We ran DFT-PBEsol on D024 Pd₃Hf (#194) and found that its lowest q = 0 optical phonon frequency ν_opt (minus sign if imaginary) is 70.51 cm⁻¹.
When SiC (P-3m1) is calculated with GFN1-xTB (tight binding), the average volume per atom is 11.5 Å³/atom. Measurements on SiC (27-layer polytype, R3m) find a volume of 10.34 Å³/atom (diffraction).
When B20-type manganese monogermanide is calculated with DFT-PBEsol, the N(E) within ~0.2 eV of EF is 0.676 states/eV per atom, the spin polarization near the Fermi level is 9.25 % and the largest atomic spin magnetic moment is 1.992 Bohr magnetons. In experiments on it, the ordered moment is 1.83 μB (B20 cubic, for Mn, 10 K, neutron powder diffraction).
We ran SevenNet-l3i5 (machine-learned potential) on Ce2NOCl (P3m1) and found that its formation energy per atom is -2.40 eV/atom.
We ran DFT-PBEsol on triclinic tin telluride (Sn₂Te₃) (#1) (+1% biaxial (001) strain at constant perpendicular cell length) and found that its total energy per atom referenced to zero strain is 1.136 meV/atom and its half-trace of the in-plane stress tensor (compression negative) is 0.595 GPa.
We ran DFT-r2SCAN on tetragonal barium iron zinc nitride (Ba₂FeZnN) (#123) (remark: not the ground state; doubtful) and found that its mass per unit volume is 5.732 g/cm3, its average nearest-neighbor distance is 2.545 Å, its cell length a is 5.775 Å, its lattice constant c is 3.560 Å and its ⟨dNN⟩ (Fe site, 2-fold coordination) is 1.780 Å.
We ran DFT-HSE06 on monoclinic CrCsSb₂S₇ (#5) (magnetic ordering: UUD) and found that its largest atomic spin magnetic moment is 2.931 Bohr magnetons and its total energy with respect to the solution started from parallel spins is -0.220 meV per Cr atom.
We ran SCAN+rVV10 on cubic lithium hexafluoroantimonate (#225) (remark: doubtful) and found that its harmonic mean of the directional hole effective masses is 2.886 mₑ.
When 1T-titanium disulfide is calculated with PET-OMAD-S (machine-learned potential) (remark: doubtful: it includes the strain energy of another functional's geometry), the formation energy per atom is -1.36 eV/atom. Experiment gives it a formation enthalpy of -407.1 kJ/mol (298 K).
We ran DFT-r2SCAN on Cu4Sn2BiSb (F222) and found that its average volume per atom is 20.1 Å³/atom.
We ran DFT-r2SCAN on monoclinic TiSi₃O₈ (#10) and found that its distance from oxygen to the closest atom in its first coordination shell is 1.771 Å and its maximum first-shell bond length around oxygen is 1.991 Å.
We ran rSCAN on monoclinic indium monoselenide (#12) (uniaxial strain ∥ [100]: +2%) (remark: doubtful: the k-points may have missed a band edge, or a crossing of bands) and found that its calculated direct band gap is 1.672 eV. Measurements on unstrained InSe (layered) find a smallest direct gap of 1.42 eV (optical).
When B19 PdTi is calculated with DFT-PBEsol, the N(E) within ~0.2 eV of EF is 1.178 states/eV per atom and the ⟨vF⟩ is 2.966 10⁵ m/s.
When tetragonal intermetallic LaAu₂Cd₂ (#139) is calculated with DFT-HSE06 (remark: without LO-TO splitting), the highest optical phonon frequency at Γ is 139 cm⁻¹.
When rhombohedral silver aluminium sulfide (#166) is calculated with DFT-PBEsol, the harmonic mean of the directional hole effective masses is 0.636 mₑ.
When Cs2Na2HfTe4 (C222) is calculated with DFT-r2SCAN, the formation energy per atom is -1.20 eV/atom.